DFT results

Hf2ScN2 (Immm), single arsenic impurity atom by r2SCAN meta-GGA → solution enthalpy ΔH_sol of arsenic 0.12 eV, solution energy of As at the solubility limit 2.73 eV, relaxation volume of the As solute 16.8 Å^3
ordered InAs0.5P0.5 (P-4m2) by derived from HSE06, and from the study of doping limits (r²SCAN+rVV10, against HSE06's band edges) → separation of the n-type and p-type Fermi-level pinning energies 2.45 eV
KTaO3 (Pm-3m) by HSE06 hybrid DFT → magnetic moment per atom 0.00 μB per atom
(10-10) AlHf3C2 MAX phase surface (P6_3/mmc) by r2SCAN meta-GGA → work function Φ 3.72 eV
GaY3O6 (Cmc2_1) by r²SCAN, quasi-harmonic to first order → mean linear thermal expansion coefficient at room temperature from r2SCAN 8.5 ppm/K, r²SCAN mean coefficient of linear thermal expansion (CLTE) between 300 and 1000 K 9.8 ppm/K, r2SCAN Grüneisen parameter γ at room temperature 1.52, r2SCAN thermal pressure coefficient at room temperature 3.73 MPa/K; vs measured: linear thermal expansion coefficient = 10.7 10⁻⁶/K (polycrystal, 69.98% dense, 295 to 1273 K, dilatometry)
InAsS3 (Cmc21), interstitial O by the study of a defect (r²SCAN+rVV10, against HSE06's band edges) → ΔEf of the defect at midgap under optimal growth conditions for its formation 1.10 eV, interstitial formation energy at mid-gap (elemental reference) -0.90 eV
Al32B (Pm-3m), ISPIN = 1 by r2SCAN meta-GGA → V/N 15.8 Å3/atom
(110) AlCu4Ce surface (Cmmm) by DFT (PBEsol) → γ_surf 1.50 J/m2
Cu4La (I-4m2) by DFT (PBEsol) → calculated density 8.11 g/cm3, energy relative to competing phases 9 meV per atom, N(EF) 0.47 per eV per atom
Nb2Cu3O8 (P-1) by r2SCAN meta-GGA → calculated Eg (direct) 1.14 eV; vs measured: Nb2Cu3O8 (P-1): band gap = 2.5 eV (film, 145 nm, 295 K, UV-vis absorption edge)
Pd2CoLa6 (P2_1/c) by r2SCAN meta-GGA (remark: the magnetic order is undecided) → magnetic moment per atom 0.12 μB per atom
NiSi2 (Fm-3m), neutral Ni vacancy, nickel chemical potential at its upper limit by r2SCAN meta-GGA → E_f 2.59 eV
SrSbF5 (Pbcm) by r2SCAN meta-GGA → ε_static (point-charge screening) 8.5
Na2ZnPO5H (P2_1/c) by r2SCAN meta-GGA → E_form -2.08 eV per atom
Ni7Ge4 (Imm2) by r2SCAN meta-GGA → V/N 12.0 Å3/atom
Ta11PtN12 (R32) by r2SCAN meta-GGA → magnetic moment per atom 0.00 μB per atom
MoCeO4 (C2/c) by r2SCAN meta-GGA → largest site-resolved magnetic moment 0.78 μB, spontaneous magnetization 0.30 T, modulus of the electron spin polarization P(EF) 100 %, energy advantage of parallel spin alignment over the best alternative arrangement 6 meV per magnetic atom
Pd2YSr (P2_1/m) by r²SCAN+rVV10 → E_form -0.74 eV per atom
Th3OsTe2 (C2/m) by r²SCAN+rVV10 → V/N 30.8 Å3/atom
Ga3Ca3Si2 (Cmcm) by r2SCAN meta-GGA → incompressibility 54 GPa
Al2Fe3Si3 (P-1) by the study of doping limits (r²SCAN, against HSE06's band edges) → n-type doping limit below the conduction band minimum 0.545 eV, EF − EV at the p-type doping limit -0.02 eV
Cr2SiB2 (Cmmm) by r2SCAN meta-GGA → incompressibility 291 GPa
(10-12) TcMg2Sc3 surface (P-3m1) by r²SCAN+rVV10 → work function Φ 3.30 eV
ordered Hf0.5Zr0.5O2 (P-4m2), Li in an interstitial position by the study of a defect (r²SCAN, against HSE06's band edges) → ΔEf of the defect at midgap under optimal growth conditions for its formation -0.22 eV, interstitial formation energy at mid-gap (elemental reference) -0.83 eV